DFT results

compound	symmetry	case	theory	result	observed
PtGe2	Pnnm	(110) surface	DFT-r2SCAN	surface energy 1.0 J/m²	-
monoclinic Ni4VPO8F2	P21/c	temperature: 300	Boltzmann equation in PET-OMat, on a structure that the potential relaxed and DFT didn't	mean lattice thermal conductivity at 300 K by the Boltzmann equation in a learned potential 2.52 W/(m K); lattice thermal conductivity in its best direction at 300 K by the Boltzmann equation in a learned potential 2.96 W/(m K); lattice thermal conductivity in its worst direction at 300 K by the Boltzmann equation in a learned potential 2.18 W/(m K); ratio of the best direction's lattice thermal conductivity to the worst's at 300 K by the Boltzmann equation in a learned potential 1.36; mean lattice thermal conductivity with one isotope of each element at 300 K by the Boltzmann equation in a learned potential 2.52 W/(m K); mean width of the phonons, as a share of their frequency, at 300 K by the Boltzmann equation in a learned potential 2.70 %	-
tetragonal Ag2BeGeTe4	I-4	temperature: 900, bands: hse06, carriers: holes, doping: 19	strained cells' stresses (r²SCAN)	longitudinal modulus, as AMSET was given it 74 GPa	-
hexagonal Mg2W3O8	P63mc	-	G₀W₀@r²SCAN, before the exciton	calculated band gap by G0W0, before the exciton 3.43 eV	-
tetragonal Hg2TeS	I-42d	-	r²SCAN+rVV10	net moment 0.0 μB per atom	-
orthorhombic WO3	Pbcm	-	strained cells' levels (r²SCAN, without spin-orbit coupling)	electrons' deformation potential 7.4 eV	-
rhombohedral Co4Sn6Te3S3	R-3	temperature: 300	Boltzmann equation in PET-MAD, on a structure that the potential relaxed and DFT didn't	mean lattice thermal conductivity at 300 K by the Boltzmann equation in a learned potential 1.33 W/(m K); lattice thermal conductivity in its best direction at 300 K by the Boltzmann equation in a learned potential 1.44 W/(m K); lattice thermal conductivity in its worst direction at 300 K by the Boltzmann equation in a learned potential 1.28 W/(m K); ratio of the best direction's lattice thermal conductivity to the worst's at 300 K by the Boltzmann equation in a learned potential 1.12; mean lattice thermal conductivity with one isotope of each element at 300 K by the Boltzmann equation in a learned potential 1.35 W/(m K); mean width of the phonons, as a share of their frequency, at 300 K by the Boltzmann equation in a learned potential 1.74 %	-
orthorhombic Nb3C2H	Immm	-	anisotropic Eliashberg theory in r²SCAN	superconducting temperature by anisotropic Eliashberg theory in r2SCAN 0.2 K	-
monoclinic Na2VHO2	C2/m	-	r²SCAN+U	volume 11 Å³ per atom	-
orthorhombic Pb3SbTe2	Immm	-	r²SCAN+rVV10	net moment 0.0 μB per atom	-
rhombohedral Li2BiSbSe2S2	R-3m	-	optB88-vdW	calculated band gap 0.7 eV	-
LiPdAg6	Fm-3m	spin-orbit: if heavy	DFT-r2SCAN	resistivity at 300 K of a square wire 8 nm wide in r2SCAN, with any correction for spin-orbit coupling 23.0 μΩ cm	-
cubic LiAg2Ge	Fm-3m	-	DFT-PBEsol	volume 16 Å³ per atom	volume = 15.82 Å³/atom (diffraction)
OsInGa2	P-421m	temperature: 300, bands: hse06, carriers: holes, doping: 19	strained cells' levels (r²SCAN, without spin-orbit coupling)	holes' deformation potential 1.1 eV	-
tetragonal MgBe3Te4	I-42m	-	r²SCAN+rVV10	volume 25 Å³ per atom	-
pirquitasite (Ag2ZnSnS4)	I-4	temperature: 300	r²SCAN+rVV10	lattice thermal conductivity in its best direction at 300 K by the Boltzmann equation in r2SCAN 0.73 W/(m K); mean lattice thermal conductivity with one isotope of each element at 300 K by the Boltzmann equation in r2SCAN 0.71 W/(m K); share of the heat-carrying phonons' scattering that is by four-phonon collisions in r2SCAN with dispersion forces at 300 K 40 %; free path beyond which half of the heat is carried at 300 K by the Boltzmann equation in r2SCAN 4.9 nm; lattice thermal conductivity along a at 300 K by the Boltzmann equation in r2SCAN 0.73 W/(m K); lattice thermal conductivity along b at 300 K by the Boltzmann equation in r2SCAN 0.73 W/(m K)	-
VCrAlB2	Cmcm	-	DFT-r2SCAN	density 5.08 g/cm³; energy above competing phases 62 meV/atom; cohesive energy 5.35 eV/atom; states at Fermi level 0.40 per eV per atom	-
tetragonal CsBa2Pd2Si15	I41md	nonmagnetic calculation	DFT-r2SCAN	calculated band gap 0.0 eV	-
(001)-oriented tetragonal Ba2HgO4 surface	I4/mmm	-	DFT-r2SCAN	surface energy 0.6 J/m²	-
InGaHf2N2Cl2	P-3	wavelength: 633, thickness: 10	r²SCAN+rVV10	redness a* -1; yellowness b* 13; chroma C* 13; share of sunlight that a flat surface absorbs 34 %; transmittance of daylight through a film 10 nm thick 62 %; width of the hyperbolic range of photon energy 1.41 eV	-
hexagonal ScMg3B8	P6/mmm	-	DFT-r2SCAN	volume 10 Å³ per atom	-
(010)-oriented orthorhombic OsGaAl surface	Fdd2	-	DFT-r2SCAN	surface energy 2.1 J/m²	-
Sc3Zr2Mo4C9	R-3m	spin-orbit: if heavy	linear response in r²SCAN	electron-phonon coupling λ 1.26	-
(2-1-13)-oriented rhombohedral BaLaNb2O3N3 surface	R3	-	DFT-r2SCAN	surface energy 1.2 J/m²	-